First-principles data

Formula, Space group, Method, Remark, Result, measured
tungsten selenide WSe₂, "P6̄m2, #187", r2SCAN+rVV10 shifted to the HSE06 gap, -, "refractive index extrapolated to infinite wavelength 3.38; ε_inf 11.4; refractive index n (λ = 589 nm) 4.22; long-wavelength birefringence 0.686; birefringence at 589 nm 1.550; E_onset (direct absorption, α = 1/μm) 1.96 eV", "WSe2 (P63/mmc): refractive index 4.5; WSe2 (layered, uniaxial, P63/mmc): size of the birefringence 1.34 (at 1550 nm, optically negative, spectroscopic ellipsometry)"
Cu2BS3, Cc, r²SCAN, -, Im ε_inter at ħω = 0.5 eV 29; Im ε_inter at ħω = 0.75 eV 15; Im ε_inter at ħω = 1 eV 7.6; Im ε_inter at ħω = 1.25 eV 4.9; Im ε_inter at ħω = 1.5 eV 3.4; Im ε_inter at ħω = 2 eV 1.1, -
Au3SnSb2, I4/mmm, r²SCAN, -, Sb 5s orbital occupancy per atom 1.8; mean energy of the filled antimony 5s states measured from the Fermi level -9.27 eV; Sb 5p orbital occupancy per atom 3.4; mean energy of the filled antimony 5p states measured from the Fermi level -3.35 eV, -
lanthanum zinc silicide La₂Zn₃Si, "Fmmm, #69", r²SCAN, -, ΔHf -0.54 eV per atom, -
zinc-blende CrN, -, r²SCAN, -, shear modulus 96.5 GPa; E-modulus 253 GPa; Poisson's coefficient ν 0.31; density ρ 5.18 g cm⁻³; modulus of hydrostatic compression 222 GPa; elastic anisotropy index Aᵁ 0.27, "CrN (B1-NaCl, Fm-3m): Young's modulus 400 GPa; CrN (Fm-3m): Poisson's ratio 0.22 (film); CrN (NaCl type, Fm-3m): density 6.1 g/cm³ (X-ray density, X-ray powder diffraction); CrN (Pnma): bulk modulus 262 GPa (powder, 295 K, synchrotron XRD in a diamond-anvil cell)"
Ba6TeS4, Cmcm, r2SCAN+rVV10, -, number of electrons outside the atoms per formula unit 0.22, -
C₆H₁₅F₄NS, "P1̄, #2", r2SCAN+rVV10 shifted to the HSE06 gap, -, "n(589 nm) at 24° from the b axis 1.55; n (λ = 589 nm, E at 35° to c) 1.61; refractive index at 589 nm in a direction 50° from the a axis 1.72", -
Er2SiO4S, Cmce, r²SCAN, -, valence-band separation Ev1 − Ev2 0.14 eV, -
AgIr(SO4)2, C2/m, r²SCAN, -, O 2p orbital occupancy per atom 4.8; O 2p-band center vs. VBM (occupied states) -5.14 eV, -
barium calcium tungsten oxide Ba₂CaWO₆, "I4/m, #87", HSE, -, theoretical energy band gap 4.35 eV, "optical gap 3.6 eV (at room temperature, from the onset of optical absorption)"
Ti-Ni-Cu compound Ti₈NiCu₃, "P4/mmm, #123", r²SCAN, -, distance between the nearest titanium and nickel atoms 2.60 Å; distance between the nearest titanium and copper atoms 2.69 Å, -
La-Co-Al compound La₃CoAl, "C2/m, #12", r²SCAN, -, cobalt electric field gradient (Vzz) -11.4 ×10²¹ V/m²; asymmetry parameter η of the Co EFG tensor 0.54; modulus of the cobalt nuclear quadrupole coupling e²Qq/h 116 MHz; highest nuclear quadrupole resonance frequency of cobalt 24.0 MHz; aluminum electric field gradient (Vzz) 1.31 ×10²¹ V/m²; asymmetry parameter η of the Al EFG tensor 0.78, -
Sr-Ca-Ni compound SrCa₃Ni, "P1̄, #2", r2SCAN+rVV10, -, ΔHf 0.00 eV per atom, -
calcium protactinium fluoride CaPaF₆, "Fm3̄m, #225", r²SCAN, -, calcium electric field gradient (Vzz) 0.00 ×10²¹ V/m²; protactinium electric field gradient (Vzz) 0.00 ×10²¹ V/m²; fluorine electric field gradient (Vzz) 3.06 ×10²¹ V/m²; asymmetry parameter η of the F EFG tensor 0.00, -
LiNbO3-type OsLiO₃, -, r²SCAN, -, me* in the ab plane 0.62 m0; electron m* (∥ c) 0.49 m0, -
ScIrPt2, P4/mmm, r²SCAN, "metallic, and in good metals electrons carry most of the heat", B/G ratio 1.85; vl 4.90 km s⁻¹; transverse acoustic velocity 2.75 km s⁻¹; average elastic wave velocity vm 3.06 km s⁻¹; Debye temperature 365 K; minimum lattice thermal conductivity κ_min 0.93 W/mK, -
YSc3, P-6m2, r²SCAN, -, volume-normalised absorption cross-section of a small spherical particle in water over 400–700 nm 19 μm²/μm³; volume-normalised absorption cross-section of a small spherical particle in water over 700–1350 nm 5.7 μm²/μm³, -
AmKSiS₄, "P2₁, #4", r2SCAN+rVV10, -, distance between the nearest silicon and sulfur atoms 2.10 Å; distance between the nearest americium and sulfur atoms 2.82 Å; distance between the nearest potassium and sulfur atoms 3.21 Å, -
yttrium copper germanide YCuGe₂, "P2₁/m, #11", r²SCAN, -, single-crystal elastic constant C44 62.0 GPa; single-crystal elastic constant C55 51.1 GPa; single-crystal elastic constant C66 45.0 GPa; single-crystal elastic constant C15 -6.8 GPa; single-crystal elastic constant C25 22.0 GPa; single-crystal elastic constant C35 -14.8 GPa, -
strontium calcium phosphide Sr₈CaP₆, "R3̄, #148", r2SCAN+rVV10, -, distance between the nearest strontium and phosphorus atoms 2.99 Å; distance between the nearest calcium and phosphorus atoms 3.24 Å, -
lanthanum chromium titanium oxide LaCrTiO₆, "P3̄1c, #163", r2SCAN+U, -, mean atoms-in-molecules (AIM) charge on La 2.30 e; mean atoms-in-molecules (AIM) charge on Cr 2.23 e; mean atoms-in-molecules (AIM) charge on Ti 2.38 e; mean atoms-in-molecules (AIM) charge on O -1.15 e, -
BaAuAlSn2, I4mm, r²SCAN, -, wavelength of the dip in reflectivity 440 nm; reflectance at the local minimum of the reflection spectrum 52 %, -
Ir-Ag-Sn compound Ir₂AgSn₄, "R3̄m, #166", r²SCAN, -, distance between the nearest iridium and tin atoms 2.68 Å; distance between the nearest iridium and silver atoms 2.79 Å, -
magnesium chromium sulfide Mg₆CrS₈, "Fm3̄m, #225", r²SCAN, -, "L* 43; a* 1; CIELAB b* (+ yellow, − blue) -10; C* value in CIELAB color space 10", -
titanium copper aluminum nitride Ti₃CuAl₂N, "Fd3̄m, #227", r²SCAN, -, Im ε_inter at ħω = 3 eV 13; Im ε_inter at ħω = 5 eV 12, -
thallium neodymium actinium telluride Tl₃Nd₂AcTe₆, "C2/m, #12", r2SCAN+rVV10, -, "electron effective mass mn* (density of states) 1.6 m0; effective DOS Nc (T = 300 K) 4.9e+19 per cm³; energy of the next conduction band above the lowest one 0.13 eV; mh* 0.25 m0; m*_DOS,h 0.24 m0; effective density of states for holes at room temperature 3e+18 per cm³", -
Mg-Pd-Bi compound Mg₂PdBi, "Pmma, #51", r²SCAN, -, "unscreened Drude plasma energy 5.86 eV; minimum principal-axis bare plasma energy ħω_p,min 4.55 eV; lowest volume plasmon energy Ep 10.40 eV; negative of the ratio of the real to the imaginary part of the permittivity at 633 nm 0.90; solar absorptance of an opaque sample 28 %; VLT (10 nm film) 34 %", -
BaMn3(BO3)4, R32, r2SCAN+U, -, barium electric field gradient (Vzz) -10.4 ×10²¹ V/m²; asymmetry parameter η of the Ba EFG tensor 0.00; modulus of the barium nuclear quadrupole coupling e²Qq/h 59.4 MHz; highest nuclear quadrupole resonance frequency of barium 29.7 MHz; manganese electric field gradient (Vzz) -6.65 ×10²¹ V/m²; asymmetry parameter η of the Mn EFG tensor 0.04, -
barium iron tin fluoride BaFeSn₂F₈, "P1̄, #2", r2SCAN+U, -, Ba 5p orbital occupancy per atom 5.9; Ba 5p-band center vs. VBM (occupied states) -12.11 eV; Fe 3d orbital occupancy per atom 6.1; Fe 3d-band center vs. VBM (occupied states) -3.19 eV; Sn 5s orbital occupancy per atom 1.7; Sn 5s-band center vs. VBM (occupied states) -3.97 eV, -
C₁₁H₁₀N₂O₂, "P2₁, #4", r2SCAN+rVV10, -, electron band mass 6.30 m0, -
La-Y-Ir-Zn compound LaYIrZn, "F4̄3m, #216", r²SCAN, -, mean Bader atomic volume of lanthanum 21.3 Å3; mean Bader atomic volume of yttrium 16.0 Å3; mean Bader atomic volume of iridium 31.8 Å3; mean Bader atomic volume of zinc 21.6 Å3, -
RaNH, "I4mm, #107", r²SCAN, -, electron band mass 0.27 m0, -